Computed values

crystal & symmetry & functional & result & measured \\
\hline
wolframite-type MoMnO$_{4}$ & - & HSE & atomic volume 11.4 Å³/atom & MoMnO4 (C2/m): volume 14.23 Å³/atom (diffraction) \\
trigonal MgCuLiS$_{2}$ & #164 & r2SCANh & formation energy -1.20 eV/atom & - \\
Cs2KMnO4 & P21/m & r2SCAN+U & atomic volume 21.3 Å³/atom & - \\
hexagonal Pt$_{3}$Y$_{2}$Ge & #194 & r²SCAN & ρ$_{calc}$ 12.53 g/cm³; energy above the lowest-energy combination of other phases 82 meV per atom; cohesive energy of the solid 6.00 eV/atom; density of states at the Fermi energy 0.33 per eV per atom & - \\
monoclinic N$_{3}$S$_{4}$Cl & #11 & r2SCAN+D4 & net magnetic moment μ 0.00 Bohr magnetons per atom & - \\
rhombohedral Si$_{2}$ON$_{2}$ & #146 & r²SCAN & calculated band gap E$_{g}$ 5.34 eV & - \\
orthorhombic Ta$_{6}$Si$_{2}$B & #38 & GGA-PBE & ρ$_{calc}$ 13.67 g/cm³; cohesive energy of the solid 7.59 eV/atom; density of states at the Fermi energy 0.49 per eV per atom & - \\
monoclinic Mn$_{3}$Na$_{2}$Cl$_{8}$ & #12 & r²SCAN & ρ$_{calc}$ 2.58 g/cm³; energy above the lowest-energy combination of other phases 43 meV per atom; cohesive energy of the solid 3.43 eV/atom & - \\